Simulation summary

copper oxysulfate (Cu2O(SO4)) (space group I4_1/amd) by r2SCAN+U => maximum local magnetic moment 0.71 μ_B, saturation magnetization 0.00 T, lowest energy among non-FM spin configurations, referenced to FM -8 meV per magnetic atom [measured: Cu2O(SO4) (monoclinic dolerophanite, C2/m): ordered moment 0.86 μB (for Cu, 1.5 K, neutron powder diffraction); CuS0.5O2.5 (alloy, C2/m): saturation moment per atom 0.0575 μB (along b, 1.5 K, neutron diffraction)]
Cu4PdNi2Co3 (space group P4/mmm) by r2SCAN (remark: the magnetic order is undecided) => maximum local magnetic moment 2.01 μ_B, saturation magnetization 0.00 T, abs(P(E_F)) 0.00 %, lowest energy among non-FM spin configurations, referenced to FM -1 meV per magnetic atom
CoNiSeS3 (space group P2_1) by r2SCAN => maximum local magnetic moment 1.26 μ_B, saturation magnetization 0.13 T, abs(P(E_F)) 100 %, lowest energy among non-FM spin configurations, referenced to FM -28 meV per magnetic atom
RhCo3Si2 (space group P-3m1) by r2SCAN => maximum local magnetic moment 1.61 μ_B, saturation magnetization 0.71 T, abs(P(E_F)) 21 %, lowest energy among non-FM spin configurations, referenced to FM 29 meV per magnetic atom
HfMn3Co8Si4 (space group Pm-3m) by r2SCAN => maximum local magnetic moment 3.19 μ_B, saturation magnetization 1.08 T, abs(P(E_F)) 100 %, lowest energy among non-FM spin configurations, referenced to FM 108 meV per magnetic atom
monoclinic Cr3S4 by r2SCAN => maximum local magnetic moment 3.19 μ_B, saturation magnetization 0.00 T, abs(P(E_F)) 0.00 %, lowest energy among non-FM spin configurations, referenced to FM -11 meV per magnetic atom [measured: ordered moment 2.3 μB (monoclinic, for Cr, neutron diffraction)]
CrFeO3 (space group C2/m) by r2SCAN+U => maximum local magnetic moment 3.70 μ_B, saturation magnetization 0.00 T, lowest energy among non-FM spin configurations, referenced to FM -152.4 meV per magnetic atom
Sc2FeMnO6 (space group P31m) by r2SCAN => maximum local magnetic moment 3.69 μ_B, saturation magnetization 0.00 T, lowest energy among non-FM spin configurations, referenced to FM -147 meV per magnetic atom
Fe4MnCaO8 (space group R3m) by r2SCAN+U => maximum local magnetic moment 4.05 μ_B, saturation magnetization 0.00 T, lowest energy among non-FM spin configurations, referenced to FM -132 meV per magnetic atom
NbGdSiN4 (space group C2/c) by r2SCAN => maximum local magnetic moment 6.89 μ_B, saturation magnetization 0.00 T, lowest energy among non-FM spin configurations, referenced to FM -2 meV per magnetic atom
LiCa3OsO6 (space group R-3c) by r2SCAN => maximum local magnetic moment 1.31 μ_B, saturation magnetization 0.00 T, lowest energy among non-FM spin configurations, referenced to FM -50 meV per magnetic atom [measured: ordered moment 2.2 μB (for Os, neutron powder diffraction)]
PbZr3O2 (space group Pc) by r2SCAN+rVV10 (remark: the magnetic order is undecided) => maximum local magnetic moment 0.13 μ_B, saturation magnetization 0.02 T, abs(P(E_F)) 12 %, lowest energy among non-FM spin configurations, referenced to FM 3 meV per magnetic atom
Bi5Ru3 (space group R-3m) by r2SCAN+rVV10 (remark: the magnetic order is undecided) => maximum local magnetic moment 0.60 μ_B, saturation magnetization 0.00 T, abs(P(E_F)) 0.00 %, lowest energy among non-FM spin configurations, referenced to FM -1 meV per magnetic atom
IrCoTi4 (space group P4/nbm) by r2SCAN => maximum local magnetic moment 0.60 μ_B, saturation magnetization 0.00 T, abs(P(E_F)) 0.00 %, lowest energy among non-FM spin configurations, referenced to FM -21 meV per magnetic atom
AuCrMg2 (space group P2_1/m) by r2SCAN => maximum local magnetic moment 3.12 μ_B, saturation magnetization 0.00 T, abs(P(E_F)) 0.00 %
V2Ba2Se5 (space group Pnma) by r2SCAN (remark: the magnetic order is undecided) => maximum local magnetic moment 2.07 μ_B, saturation magnetization 0.00 T, abs(P(E_F)) 0.00 %, lowest energy among non-FM spin configurations, referenced to FM -3 meV per magnetic atom